| Compound | Space group | Case | experiment | Method | Cell volume per atom [Å^3/atom] |
|---|---|---|---|---|---|
| Ti3Ir2Ga3 | P-62m | - | - | BLYP | 16.8 |
| CoRuPd4Al6 | I4/mmm | - | - | BEEF-vdW | 14.0 |
| Pt2Mo-type VNi2 | Immm | - | volume = 11.57 Å³/atom (diffraction) | HSE12s | 10.9 |
| Hf2Sn | Cmmm | (100) biaxial strain, ε = +2% | - | DFT (LDA) | 20.7 |
| Cd2Hg2ZnS5 | Imm2 | - | - | DFT-PBEsol | 23.8 |
| Ir3Ge | I4/mcm | - | - | PET-OMAD-S (machine-learned potential) | 14.1 |
| BaAu2ZnGa | I-4m2 | - | - | DFT-PBEsol | 22.3 |
| In4AlAs2Sb3 | Cm | - | - | MACE-MPA-0+D3(BJ) (machine-learned potential) | 30.8 |
| Ba4SiP | P4/mmm | - | - | GAM | 41.0 |
| Cu2HgO3 | R-3m | - | - | r²SCAN+D3(BJ)-ATM | 11.4 |
| CuSn2 | Fm-3m | - | - | OFR2 | 21.7 |
| Hf2GeN | P63/mmc | - | - | DFT (LDA) | 14.6 |